Calculated properties

Crystal  Space group  System  Theory  Remark  Result  experiment
FeCoNi2  Pmm2, #25  +1.6% biaxial strain in the (010) plane  PET-OMat-S (machine-learned potential)  -  average volume per atom 11 Å³ per atom  -
lithium chloride (LiCl)  P63mc, #186  -  WC  -  energy relative to the rock-salt phase 25.82 meV per atom  -
ordered MoSSe0.5Te0.5  -  nanosheet  DFT-PBE  -  a 3.309 Å; cell length b 5.715 Å; average nearest-neighbor distance 2.493 Å; vertical distance between the top and bottom atoms 3.445 Å  -
CaF2  Fm-3m  +1% uniaxial strain along [001], other dimensions held  PBE+D3(BJ)  without LO-TO splitting  maximum zone-center phonon frequency (no LO-TO splitting) 317 1/cm  unstrained CaF2 (fluorite, Fm-3m): highest zone-centre phonon = 320 cm⁻¹ (Raman spectroscopy)
GaAlBN3  P3m1, #156  -  DFT-r2SCAN  -  calculated minimum vertical band gap 3.814 eV  -
zircon-type scandium phosphate  -  -1% biaxial strain in the (001) plane  DFT (LDA)  doubtful  CBM effective mass 1.68 mₑ  -
Mn2Ta2O7  Fd-3m, #227  spins ferromagnetic  DFT-HSE06  -  calculated energy gap 3.2 eV  -
AlB2-type hafnium diboride  P6/mmm, #191  at 8 GPa  DFT-PBEsol  -  DOS near EF (about ±0.2 eV) 0.096 states/eV per atom; ħω_p (directional average) 4.839 eV; ωp (basal plane) 4.930 eV; ωp ∥ c 4.652 eV; mean ρ0 × λ over crystal directions 21.17 10⁻¹⁶ Ω m²; resistivity–mean free path product in the basal plane 20.41 10⁻¹⁶ Ω m²  -
ZrSnP2Cl2  -  nanosheet, on the lattice of ZrTiP2Cl2  DFT-r2SCAN  -  DOS near EF (about ±0.2 eV) 0.264 states/eV per atom  -
IrCuAl4  I422, #97  -  DFT-PBE  -  ρλ product along [001] 15.61 10⁻¹⁶ Ω m²  -
aluminum nitride (AlN)  -  -2% biaxial strain in the (0001) plane  MACE-MPA-0 (machine-learned potential)  -  average volume per atom 10 Å³ per atom  unstrained AlN (P63mc): volume = 10.43 Å³/atom (diffraction)
SbP  -  sheet, +1.5% biaxial strain in its plane  DFT-PBE  doubtful  E_vac − E_CBM 4.0 eV  -
NiAl2O4  Fd-3m  -  rigid-ion Morse (force field)  without LO-TO splitting  maximum zone-center phonon frequency (no LO-TO splitting) 958 1/cm  NiAl2O4 (alloy, Fd-3m): highest zone-centre phonon = 748 cm⁻¹ (nanostructure, Raman)
MgZnHgTe3  Imm2, #44  +2% biaxial strain in the (001) plane  AM05  -  average volume per atom 33 Å³ per atom  -
Cr2Tl  I4/mmm, #139  +0.5% uniaxial strain along [001]  SevenNet-0 (machine-learned potential)  without LO-TO splitting  maximum zone-center phonon frequency (no LO-TO splitting) 197 1/cm  -
zinc blende indium nitride  -  -  PET-OMat-S+D3(BJ) (machine-learned potential)  -  average volume per atom 16 Å³ per atom  InN (P63mc): volume = 15.39 Å³/atom (diffraction)